Simulation summary

r2SCAN run on LaMn2Ni3 in P6/mmm, hexagonal finished: density = 7.43 g/cm3, ΔE vs. competing phases = 44 meV per atom, atomisation energy per atom = 4.30 eV/atom, electronic density of states at the Fermi level N(E_F) = 0.57 per eV per atom
r2SCAN run on YB8 in R-3m, rhombohedral finished: density = 3.97 g/cm3, ΔE vs. competing phases = 292 meV per atom, atomisation energy per atom = 6.04 eV/atom, electronic density of states at the Fermi level N(E_F) = 0.17 per eV per atom
r2SCANh run on ZnBe2O3 in Cc finished: net spin moment = 0.00 μB/atom
r2SCAN+rVV10 run on Cs2RuCl6 in Fm-3m finished: net spin moment = 0.22 μB/atom
r2SCAN+rVV10 run on CrMoBr6 in Fdd2, orthorhombic finished: largest atom-resolved magnetic moment = 2.74 Bohr magnetons, J_s = 0.00 T, min(E_non-FM) − E_FM = -101 meV per magnetic atom
PBE+U run on Ba2Co2O5 in C2/c, monoclinic finished: computed E_gap = 1.23 eV
r2SCAN run on Mn2Ni2N in P4/mmm, tetragonal finished: density = 7.23 g/cm3, atomisation energy per atom = 4.40 eV/atom, electronic density of states at the Fermi level N(E_F) = 0.403 per eV per atom
PBE run on Na3AsS3 (trisodium trithioarsenite) in R3c, rhombohedral finished: density = 2.39 g/cm3, ΔE vs. competing phases = 15 meV per atom, atomisation energy per atom = 3.05 eV/atom [lab value: Na3AsS3 (P213): density 2.47 g/cm³]
r2SCAN+U run on AgFe5O8 in R-3m finished: largest atom-resolved magnetic moment = 3.95 Bohr magnetons, J_s = 0.37 T, min(E_non-FM) − E_FM = -211 meV per magnetic atom
r2SCAN+rVV10 run on NaSiO(OH)3 in R3 finished: density = 2.06 g/cm3, ΔE vs. competing phases = 37 meV per atom, atomisation energy per atom = 4.59 eV/atom
r2SCAN run on Fe3PdC in Pm-3m, cubic finished: V/N = 11.6 Å3/atom
r2SCAN+rVV10 run on PdTeS in P212121 finished: V/N = 22.9 Å3/atom
r2SCAN run on CaCO2(BF4)F in C2221, orthorhombic finished: net spin moment = 0.00 μB/atom
r2SCAN run on RbGdCl4 in P-1, triclinic finished: largest atom-resolved magnetic moment = 6.95 Bohr magnetons, J_s = 0.46 T, min(E_non-FM) − E_FM = 0.0 meV per magnetic atom
AFQMC on cohesion (with the RPA's size correction) run on Be2NF in R-3m, rhombohedral finished: auxiliary-field QMC cohesive energy E_coh = 5.22 eV/atom, proportion of the cohesion energy arising from correlation effects = 26 %
r2SCAN run on SrAu2 in Fd-3m, cubic finished: E_f = -0.62 eV/atom
PBE run on KNaO in Fddd, orthorhombic finished: computed E_gap = 1.66 eV
r2SCAN run on ZrNbAl in I4/mmm, tetragonal finished: V/N = 19.4 Å3/atom
r2SCAN+U+rVV10 run on FeNbI6 in C2 finished: E_f = -0.50 eV/atom
PBE run on Li3BiSe3 in P63, hexagonal finished: compression modulus = 15 GPa
r2SCAN run on KCaSb in F-43m, cubic finished: E_f = -0.68 eV/atom
HSE06 run on Ra2BiTaO6 in P3m1, trigonal finished: computed E_g^dir = 4.54 eV, density = 7.29 g/cm3, ΔE vs. competing phases = 179 meV per atom
r2SCAN+U run on RbLaV2O6 in P4/mmm, tetragonal finished: net spin moment = 0.00 μB/atom
r2SCAN run on ZrCo2Al5 in I4/mmm, tetragonal finished: density = 4.99 g/cm3, ΔE vs. competing phases = 13 meV per atom, atomisation energy per atom = 4.66 eV/atom, electronic density of states at the Fermi level N(E_F) = 0.40 per eV per atom
r2SCAN run on YRh2Sn in Fm-3m finished: shear modulus μ = 49 GPa, tensile modulus = 131 GPa
r2SCAN+rVV10 run on BiCrCl6 in R3, rhombohedral finished: E_f = -1.39 eV/atom
PBE run on LaCuOS (lanthanum copper oxysulfide) in P4/nmm, tetragonal finished: V/N = 17.1 Å3/atom [lab value: volume 17.00 Å³/atom (diffraction)]
PBEsol+DMFT at 600 K with a fixed double counting run on Ba3Mn4Rh2As6 in I4/mmm, double counting: fixed, kelvin: 600 finished: magnetic-ion character at the poorer band edge in DMFT, set to 0 if gapless or if a wide band determines the gap = 0.0 %
r2SCAN run on GdPt2Ge2 in I4/mmm, tetragonal finished: largest atom-resolved magnetic moment = 7.11 Bohr magnetons, J_s = 0.00 T, magnitude of the spin polarization at the Fermi level = 0.0 %, min(E_non-FM) − E_FM = -5 meV per magnetic atom
HSE06 run on ZnGaAsTe in R3m finished: computed E_gap = 0.79 eV
PBE run on Mg2MoO4Cl2 in Amm2 finished: net spin moment = 0.00 μB/atom
r2SCAN+U+rVV10 run on O3-sodium chromium oxide finished: net spin moment = 0.00 μB/atom